According to r2SCAN meta-GGA, LuCo2Zn4 (I4/mmm) has a bulk modulus of 119 GPa.

As measured, Zr3N4 (cubic (c-Zr3N4), I-43d) has a bulk modulus of 219 GPa. According to r2SCAN meta-GGA, Zr3N4 (Pnma) has a bulk modulus of 206 GPa.

At the r2SCAN meta-GGA level, Sc3Zr2Co4Pd6Al5 (I-4m2) shows a bulk modulus of 142 GPa.

According to r2SCAN meta-GGA, VCrH4 (P4/mmm) has a bulk modulus of 114 GPa.

As measured, YCu (Pm-3m) has a bulk modulus of 70.1 GPa (single crystal, from measured single-crystal elastic constants). At the r2SCAN meta-GGA level, YCu (I41/amd) shows a bulk modulus of 71 GPa.

According to r²SCAN+U, ZnV4O9 (P4/n) has a bulk modulus of 109 GPa.

At the r2SCAN meta-GGA level, Y2MgCo5Ni4 (Cm) shows a bulk modulus of 129 GPa.

At the r²SCAN+U level, lithium iron(III) diphosphate (LiFeP2O7) (P21/m) shows a bulk modulus of 155 GPa.

According to r²SCAN+U+rVV10, ZnMn2UO6 (R3) has a bulk modulus of 148 GPa.

According to r²SCAN+rVV10, Ba3BiAs (Cmcm) has a bulk modulus of 27 GPa.

According to r²SCAN+U, Cs3Na2Mn2F9 (I4/mmm) has a bulk modulus of 50 GPa.

According to r²SCAN+U, VSbO3 (Pnma) has a bulk modulus of 156 GPa.

According to r²SCAN+U, ZnFeO(PO4) (C2/c) has a bulk modulus of 162 GPa.

At the r2SCAN meta-GGA level, WMo6Re2C9 (P-6m2) shows a bulk modulus of 383 GPa.

In experiments on ScBO3 (R-3c), the bulk modulus is 166 GPa (synchrotron powder XRD in a diamond anvil cell at room temperature). According to r2SCAN meta-GGA, scandium orthoborate (ScBO3) (Cmcm) has a bulk modulus of 153 GPa.

According to r²SCAN+U, NaFe4In2SbO12 (Pmma) has a bulk modulus of 169 GPa.

At the r2SCAN meta-GGA level, Cu3O4 (P-1) shows a bulk modulus of 78 GPa.

At the r2SCAN meta-GGA level, ThMgFe8B2 (P6/mmm) shows a bulk modulus of 139 GPa.

According to r2SCAN meta-GGA, TiNbN2 (P63/mmc) has a bulk modulus of 307 GPa.

At the r2SCAN meta-GGA level, Zr3VB8 (P6/mmm) shows a bulk modulus of 253 GPa.

At the r²SCAN+U level, HfV4O6 (C2) shows a bulk modulus of 159 GPa.

According to r2SCAN meta-GGA, Rb8Sr6Lu6SnTe7O42 (R-3) has a bulk modulus of 143 GPa.

According to r2SCAN meta-GGA, V2FeB2 (P4/mbm) has a bulk modulus of 262 GPa.

According to r²SCAN+rVV10, MgCd2As2 (P-3m1) has a bulk modulus of 62 GPa.